DFT results

Crystal & Space group & expt. & Functional & Remark & Result \\
\hline
cubic InRhHo₄ & F4̄3m, no. 216 & - & r2SCAN & 4f moments left out & magnetic moment 0.00 μB/atom \\
stoiberite (V₂Cu₅O₁₀) & - & - & r2SCAN+U & - & magnetic moment 0.00 μB/atom \\
trigonal ScCuS₂ & P3m1, no. 156 & - & r2SCAN & - & lattice thermal conductivity in its best direction at 300 K by the Boltzmann equation in r2SCAN 4.83 W/(m K); rise in the lattice thermal conductivity in r2SCAN at 300 K with one isotope of each element 0.37 % \\
orthorhombic MnThSi₂ & Cmcm, no. 63 & - & r2SCAN & - & shear modulus 73 GPa; Young's modulus 176 GPa \\
tetragonal TiMnLiO₄ (001) surface & P4₃22, no. 95 & - & r2SCAN & - & surface energy 0.76 J/m2 \\
hexagonal Pb₃CuZr₅ & P6₃/mcm, no. 193 & - & PBEsol & - & phonon-limited resistivity at 300 K along the best direction, with spin-orbit coupling 38.49 μΩ cm; ratio of the highest to the lowest resistivity by direction, with spin-orbit coupling 5.83; phonon-limited resistivity at 77 K by Ziman's formula, with spin-orbit coupling 16.23 μΩ cm; rise of the phonon-limited resistivity with temperature at 300 K, with spin-orbit coupling 0.351 % per K; Drude lifetime of the electrons at 300 K, with spin-orbit coupling 8.6 fs; plasma energy in PBEsol, with spin-orbit coupling 2.57 eV \\
rhombohedral AlZn₁₆Na₂ & R3m, no. 160 & - & r2SCAN & - & shear modulus 34 GPa; Young's modulus 87 GPa \\
orthorhombic Tl₄SrLi & Cmcm, no. 63 & - & r2SCAN & - & formation energy -0.29 eV/atom \\
cubic TaGe & P2₁3, no. 198 & - & PBEsol & - & logarithmic mean energy of the phonons that couple 15.3 meV; product of λ and the phonons' mean square energy 100 meV² \\
CaMn2P2 & P-3m1 & - & r2SCAN & - & magnetic moment 0.00 μB/atom \\
In2GeTe & I-42d & - & r2SCAN+rVV10 & - & density 5.54 g/cm³; energy above competing phases 6 meV/atom; cohesive energy 3.18 eV/atom \\
tetragonal HfY₄N₅ & I4, no. 79 & - & Ziman's formula (on r2SCAN's electron-phonon coupling, with PBEsol's spin-orbit correction) & - & rise of the phonon-limited resistivity with temperature at 300 K in r2SCAN, with any correction for spin-orbit coupling 0.453 % per K \\
hexagonal AuBaP & P6₃/mmc, no. 194 & - & r2SCAN & - & spin polarisation of the current, negative for the minority spin 0.00 %; lowest plasma frequency of any direction 0.60 eV; highest plasma frequency of any direction 1.21 eV; resistivity times mean free path 192.0 10⁻¹⁶ Ω m²; resistivity times mean free path, along the best axis 152.6 10⁻¹⁶ Ω m²; resistivity times mean free path, along the worst axis 398.0 10⁻¹⁶ Ω m² \\
tetragonal Mn₂Ta₃ & P4/mmm, no. 123 & - & r2SCAN & - & formation energy -0.08 eV/atom \\
orthorhombic lithium metagermanate (Li₂GeO₃) & Cmc2₁, no. 36 & volume = 10.66 Å³/atom (diffraction) & HSEsol & - & volume 10.4 Å³/atom \\
tetragonal Mg₅Te₄S & I4̄m2, no. 119 & - & r2SCAN+rVV10 & - & magnetic moment 0.00 μB/atom \\